{"formula": "B32 LiGa", "xc": "PBEsol+SOC", "calculated band-gap energy [eV]": 0.00}
{"formula": "AuAg intermetallic", "sg": "P-6m2, no. 187", "xc": "EAM (force field)", "relative energy E_rel vs. the CuPt-type polymorph [meV/atom]": 0.270}
{"formula": "bcc platinum", "xc": "PBE", "calculated band-gap energy [eV]": 0.00, "measured": "Pt (Fm-3m): band gap 0 eV (a metal, no gap)"}
{"formula": "CoRuNi2 intermetallic", "sg": "C2/m, no. 12", "xc": "PBE", "average volume per atom [Å^3/atom]": 11.7}
{"formula": "Ti2P3I3", "sg": "Pm, no. 6", "case": "in the unit cell of Hf2P3I3", "xc": "RPBE", "remark": "doubtful", "electronic DOS in a window of about ±0.2 eV centered on the Fermi energy [states/eV per atom]": 0.332}
{"formula": "ilmenite-type zinc metasilicate", "xc": "HSE06@PBE", "calculated smallest direct gap [eV]": 5.614}
{"formula": "ZrNb2N3 (zirconium niobium nitride)", "sg": "P-3m1, no. 164", "xc": "optB88-vdW", "average volume per atom [Å^3/atom]": 11.2}
{"formula": "Ga2Al2SbAs3", "sg": "R3m, no. 160", "case": "under biaxial strain of +3% in the (11-20) plane", "xc": "PET-OMat-S (machine-learned potential)", "average volume per atom [Å^3/atom]": 26.4}
{"formula": "ilmenite-type lithium metaniobate", "sg": "R-3, no. 148", "case": "biaxially strained by +2.4% in the (0001) plane, cell otherwise fixed", "xc": "PET-OMat-S (machine-learned potential)", "lowest optical-branch frequency at the BZ center (negative for an imaginary mode) [cm⁻¹]": 98.23}
{"formula": "Ge2MoCrTe6", "case": "sheet, +2% uniaxial strain in its plane, at right angles to a shortest lattice vector", "xc": "HSE06", "net magnetization [μB/atom]": 0.60}
{"formula": "NbSTe", "sg": "R3m, no. 160", "xc": "r2SCAN", "average volume per atom [Å^3/atom]": 24.2}
{"formula": "MoW3S6Se2", "sg": "Cm, no. 8", "case": "-0.8% uniaxial deformation along [001]", "xc": "PBE+D3(BJ)", "average volume per atom [Å^3/atom]": 17.9}
{"formula": "wurtzite GaP", "sg": "P63mc", "xc": "r2SCAN+D3(BJ)", "average volume per atom [Å^3/atom]": 20.3, "measured": "GaP (F-43m): volume 20.24 Å³/atom (diffraction)"}
{"formula": "YScIn2N4 (yttrium scandium indium nitride)", "sg": "R-3m, no. 166", "xc": "PBEsol", "calculated band-gap energy [eV]": 1.91}
{"formula": "PbVO2Se", "sg": "P4/mmm, no. 123", "xc": "PET-OMat-S (machine-learned potential)", "elastic modulus C44 [GPa]": 25.32}
{"formula": "dicesium tin hexaiodide double perovskite", "case": "-2% uniaxial deformation along [001]", "xc": "PBE+D3(BJ)", "calculated band-gap energy [eV]": 0.00}